Computed values

## Tl2MgNiF6 (space group Fm-3m)
r²SCAN+U results
atomic volume: 13.6 Å3/atom

## Sr₁₀Si₆F (space group No. 121)
DFT (r2SCAN) results
atomic volume: 30.1 Å3/atom

## Rb₃HS (space group No. 2)
r²SCAN+rVV10 results
atomic volume: 33.4 Å3/atom

## Cs₅PmO₄ (space group No. 59)
r²SCAN+rVV10 results
atomic volume: 28.8 Å3/atom

## Nd₃CuGeS₇ (space group No. 173)
DFT (r2SCAN) results
atomic volume: 21.9 Å3/atom

## KC₄O₂F₂ (space group No. 13)
DFT (r2SCAN) results
atomic volume: 14.2 Å3/atom

## Mn₂Pd₉Au (space group No. 123)
DFT (r2SCAN) results
atomic volume: 15.1 Å3/atom

## BaPd₄Bi₁₂ (space group No. 204)
r²SCAN+rVV10 results
atomic volume: 28.7 Å3/atom

## lammerite-β (Cu3(AsO4)2) (space group P21/c)
DFT (r2SCAN) results
atomic volume: 11.9 Å3/atom
experimental value: volume 11.89 Å³/atom (diffraction)

## V₄Mn₅Zn (space group No. 123)
DFT (r2SCAN) results
atomic volume: 13.7 Å3/atom

## Ca₂CoRu₃Si₄ (space group No. 115)
DFT (r2SCAN) results
atomic volume: 16.4 Å3/atom

## Ra2Ca2Bi2S (space group I4/mmm)
r²SCAN+rVV10 results
atomic volume: 37.4 Å3/atom

## Cm₂WN₄ (space group No. 70)
DFT (r2SCAN) results
atomic volume: 15.7 Å3/atom

## Zr₂Sb (space group No. 62)
DFT (r2SCAN) results
atomic volume: 22.8 Å3/atom

## V₇Co (space group No. 139)
DFT (r2SCAN) results
atomic volume: 12.8 Å3/atom

## HgPuH2Cl8 (space group P-1)
r²SCAN+rVV10 results
atomic volume: 25.1 Å3/atom